rhombohedral GaAlN₂ (space group R-3m, no. 166); DFT (LDA); atomic volume: 8.7 Å3/atom
K3LiI4 (space group Pm-3m); PBE+D3(BJ); calculated band gap: 3.48 eV
rutile RuO₂, -1.5% biaxial strain parallel to (001); PET-MAD-S 1.6 (machine-learned potential); ΔE vs. the undeformed cell: 6.040 meV atom⁻¹; average in-plane stress (tensile positive): -6.349 GPa
rock-salt LaP, under 4 GPa; MACE-MPA-0 (machine-learned potential); atomic volume: 26.4 Å3/atom; vs experiment: LaP (Fm-3m) at ambient pressure: volume 27.34 Å³/atom (diffraction)